Simulation summary

Formula; Symmetry; System; expt.; Functional; Remark; Computed band gap [eV]
MnNbAs2; P-3m1, no. 164; under biaxial strain of +1% in the (0001) plane; -; LDA; -; 0.00
Sr2LaRuO6; R-3, no. 148; under biaxial strain of -3% in the (11-20) plane; -; PBE; -; 0.34
SnMgO2; Pm, no. 6; at 1.5 GPa; -; HSE06; -; 1.52
MgCd2Se3; P3m1; P3m1 order with 17% unlike pairs; -; LDA; -; 0.65
WO2Cl2; Pmc21; -3% uniaxial strain along [100]; unstrained WO2Cl2 (Cc): band gap = 2.8 eV (UV-vis diffuse reflectance); PBEsol; -; 1.88
Sn2Ge2STe3; Cm; -1% biaxial strain in the (010) plane; -; PBEsol0; -; 1.32
L10 FeNi; P4/mmm; -3% uniaxial strain along [110], other dimensions held; -; PBEsol; -; 0.00
scheelite hafnium germanate; -; uniaxially strained by +0.75% along [110]; -; HSE06@PBE; -; 5.90
In5PAs2Sb2; Cm, no. 8; under biaxial strain of -3.6% in the (010) plane; -; r²SCAN; -; 0.24
K2AgSb; Cmcm; -; -; PBE+U; -; 1.18
Mg2HgZnS4; Cm, no. 8; -; -; PBE0; -; 2.92
2H delafossite AuAlO2; -; -; -; GW (G0W0 from PBE); -; 1.74
PbSnTe2; Pmma, no. 51; under biaxial strain of -1% in the (001) plane; -; PBEsol; -; 0.00
RbAgBr2; P-3m1, no. 164; -; -; PBEsol; -; 2.03
Yb2Ti2O7; Fd-3m; +3% biaxial strain in the (001) plane; -; PBEsol; 4f levels left out; 2.24
wurtzite aluminium phosphide; -; uniaxially strained by +2% along [11-20]; unstrained AlP (F-43m): band gap = 2.45 eV (300 K, indirect); PBE; -; 1.69